First-principles data

formula; space group; case; lab value; method; electron affinity [eV]
CdK2SbH; P21/m; (100) slab, film 21.2 angstroms in thickness; -; HSEsol; 0.90
In2Al3N5; C2; (100) surface, 7.3 Å film; -; r2SCAN+D3(BJ); 3.46
FeSnMgF6; C2; (100) slab, film 7.9 angstroms in thickness; -; HSE12s; 2.05
MoTe2; P-6m2; sheet, 2 layers; MoTe2 (P63/mmc): electron affinity 4.14 eV (film, 5.6 nm, UPS valence edge combined with the Tauc gap); DFT-HSE06; 3.69
Zn4CdS4Se; I-4m2; (100) slab, film 3.9 angstroms in thickness; -; DFT-PBEsol; 3.48
MgGaAs; C2; (100) surface, 7.4 Å film; -; DFT (LDA); 4.46
CuLaBaS3; P21/m; (010) slab, film 4.1 angstroms in thickness; -; HSE12s; 2.22
Li2NaSb; Fm-3m; (110) slab, film 12.0 angstroms in thickness; -; DFT-r2SCAN; 2.75
ordered Ga0.6Al0.4P; Imm2; (010) slab, film 9.6 angstroms in thickness; -; mBEEF; 4.57
K3BP2; C2/c; (110) surface, 18.5 Å film; -; DFT-r2SCAN; 1.09
SnHgNa2Se4; I-4; (100) slab, film 13.5 angstroms in thickness; -; DFT-HSE06; 3.92
In2AgTe3I; Cm; (010) slab, film 8.9 angstroms in thickness; -; AM05; 4.02